Computed values

Formula, Space group, Case, expt., Method, Remark, Result
PdNi6Sn4, P3m1, -, -, MACE-MPA-0 (machine-learned potential), without LO-TO splitting, highest zone-center phonon 242 cm-1
C20H10N2, P-1, -, -, LDA, -, electron effective mass 3.01 m_e
gamma-Ti3O5, C2/c, -3.6% uniaxial strain along [100], "Ti3O5 (C2/c): a = 10.115, b = 5.074, c = 7.182 Å (on the paper's own axes); unstrained Ti3O5 (γ, monoclinic, C2/c): density = 4.35 g/cm³ (X-ray density)", r2SCAN, -, lattice constant a 9.740 Å; lattice constant b 5.097 Å; lattice constant c 7.230 Å; density 4.424 g/cm³; mean distance to the nearest neighbour 1.945 Å; shortest distance from Ti to its first shell of neighbours 1.884 Å
AgAuS, Ima2, P1 order with 50% unlike pairs, -, r2SCAN+D3(BJ), -, volume 22.2 Å³/atom
LiBSe2, I-42d, -, -, SevenNet-l3i5 (machine-learned potential), -, lowest optical phonon at the zone centre (negative if imaginary) 77.64 cm⁻¹
Sb2Se2Te, R3m, +1.5% shear strain between [11-20] and [1-100], -, HSE06+D3, -, calculated smallest direct gap 0.643 eV; energy relative to the unstrained cell 0.465 meV/atom; shear stress 0.482 GPa
Ni2Cu4Al9, P-3m1, -, -, HSE06, doubtful: it includes the strain energy of another functional's geometry, formation energy -0.37 eV/atom
Au4Sn3Sb, I4/mmm, -, -, SCAN, doubtful: it includes the strain energy of another functional's geometry, formation energy -0.19 eV/atom
NbMo2Pt2Si6, Cm, -, -, r2SCAN, -, formation energy -0.33 eV/atom
Sc2S2Te, Immm, -, -, HSE06, -, longest distance from Te to its first shell of neighbours 2.902 Å
Ba2SrFeS6, I4/m, -, -, HSE06, -, magnetic moment 0.40 μB/atom
Pb4Fe3O8F, P4/mmm, at 3 GPa, -, BEEF-vdW, -, density of states within about 0.4 eV of the Fermi level 0.419 states/eV per atom; spin polarisation near the Fermi level -64.63 %; largest spin moment on one atom 3.618 μB
Co3PdNi2, Amm2, -, -, PBEsol, -, formation energy 0.04 eV/atom
Na3RuF7, Cm, -, -, TASK, -, largest spin moment on one atom 1.695 μB
Sc2Pd4ZnIn, R-3m, -, -, PBEsol, -, density of states within about 0.2 eV of the Fermi level 0.539 states/eV per atom
NbMoC2, P-6, -, -, r2SCAN+D3(BJ)-ATM, "doubtful: the average over energy may be far from the value at the Fermi level itself, and can even change the other way", density of states within about 0.4 eV of the Fermi level 0.544 states/eV per atom